Calculated properties

Within DFT-PBEsol, hcp Ru (P63/mmc, no. 194) (-3% uniaxial strain along [11-20]) (remark: doubtful) is found to have an energy difference ΔE with respect to the unstrained lattice of 22.51 meV/atom.

As measured, SnSe2 (P-3m1) at ambient pressure has a thermal conductivity of 0.9 W/(m K) (single crystal, along c, 300 K, laser flash) and a thermal conductivity of 6.9 W/(m K) (single crystal, in the basal plane, 300 K, laser flash). Within PET-MAD-S 1.6+D3(BJ) (machine-learned potential), 1T-SnSe2 (P-3m1) (at 1 GPa) is found to have a κ_l,avg (300 K) of 5.899 W/(m K), a 300 K lattice thermal conductivity (LTC) transverse to the c axis of 7.977 W/(m K), a c-axis lattice thermal conductivity at 300 K of 1.745 W/(m K) and an average lattice thermal conductivity of the isotopically pure crystal at 300 K of 6.013 W/(m K).